Task: estimate the HSE06@PBE result for the (11-20) surface of Cd2SeTe (R3m) (6.7 Å film).
Answer: computed band gap Eg 2.15 eV

Q: What does r²SCAN give for a neutral W vacancy in C15 HfW2 (Fd-3m) (24-atom cell)?
A: The density of states within about 0.4 eV of the Fermi energy is 0.632 states/eV per atom.

Task: estimate the r2SCAN+D3(BJ) result for an atomically thin sheet of AgBiPCl (#160) (layer count 1).
Answer: computed lowest direct bandgap 1.033 eV

Task: estimate the HSEsol result for Sb substituting for Si in stishovite (SiO2) (P42/mnm) (1 in 8) (remark: doubtful).
Answer: total magnetic moment per cell 0.000 Bohr magnetons and maximum atom-resolved spin moment 0.000 Bohr magnetons

Q: What does SCAN give for K4Sb2O5 (#38) (remark: doubtful: it includes the strain energy of another functional's geometry)?
A: The ΔHf is -1.59 eV/atom.

Task: estimate the optB88-vdW result for ordered GeS0.5Se0.5 (#11).
Answer: computed band gap Eg 0.97 eV
When GeS0.5Se0.5 (alloy, Pnma) is measured, the band gap is 1.28 eV (optical absorption).

Q: What does rev-vdW-DF2 give for 2H-WTe2?
A: The ΔHf is -0.02 eV/atom.
In the lab, WTe2 (Pmn21) shows a formation enthalpy of -38 kJ/mol (single crystal, 298.15 K, fluorine combustion calorimetry).

Task: estimate the PET-OMat-S (machine-learned potential) result for SnPbSi3CGe4 (#8).
Answer: mean atomic volume 22.1 A^3/atom

Q: What does GGA-PBEsol give for a neutral Va_C center (site 1 of 2) in ordered Ge0.5Si4.5C (#1) (cell size N_atoms = 24)?
A: The density of states within about 0.4 eV of the Fermi energy is 0.170 states/eV per atom.

Task: estimate the r²SCAN result for ordered Zr0.5Ti0.5Cl4 (#3) (remark: doubtful).
Answer: effective mass of electrons 5.77 m0

Q: What does PBE+D3(BJ) give for an atomically thin sheet of niobium selenide (NbSe2) (#194) (2L)?
A: The mean distance to the closest neighbouring atom is 2.595 Å, the thickness excluding van der Waals radii is 9.505 Å and the mean interlayer distance is 6.127 Å.

Task: estimate the r²SCAN result for the (110) surface plane of zirconium tantalum carbide (ZrTaC2) (#123) (6.9 Å slab).
Answer: electron work function 3.26 eV